According to GW (G₀W₀@PBE), zinc-blende AlP (F-43m) has a calculated bandgap of 2.24 eV. As measured, it has a band gap of 2.4 eV (zincblende, indirect). According to SevenNet-l3i5 (machine-learned potential), β-NaS has a formation energy of -0.84 eV atom⁻¹. Experiment gives it a formation enthalpy of -398 kJ/mol for Na2S2 (powder, 298.15 K, experimental value quoted from the National Bureau of Standards tables). At the r2SCAN level, the (111) facet of Cu2O (copper oxide) (Pn-3m, #224) (film thickness 9.8 Å) shows a surface energy of 0.98 J m-2. At the HSE06 level, rock-salt ScN (Fm-3m) shows a calculated lowest direct bandgap of 1.987 eV. Measurements on it find a smallest direct gap of 2.1 eV (rock-salt). At the WC level, rock-salt ZnO(001) surface (film thickness 10.7 Å) shows a CBM depth below vacuum of 4.40 eV. When ZnO (P63mc) is measured, the electron affinity is 4.42 eV (photoemission ionisation energy minus band gap). According to rev-vdW-DF2, NbTaAsP(010) surface (Imm2, #44) (film thickness 3.4 Å) has a CBM depth below vacuum of 5.03 eV. According to SevenNet-0 (machine-learned potential), Cl_Se (site 2 of 4) in ordered PtS0.4Se1.6 (P-3m1, #164) (on 1 of 32 sublattice sites) (remark: doubtful: it includes the strain energy of another functional's geometry) has a ΔE_sub of -0.20 eV. At the PBE+D3(BJ) level, a neutral S-on-Mo antisite in WMoS3Se (P3m1) (24-atom cell) shows an average outward breathing displacement of the defect's nearest neighbours of 0.094 Å and a maximum atomic displacement in the host lattice of 0.131 Å.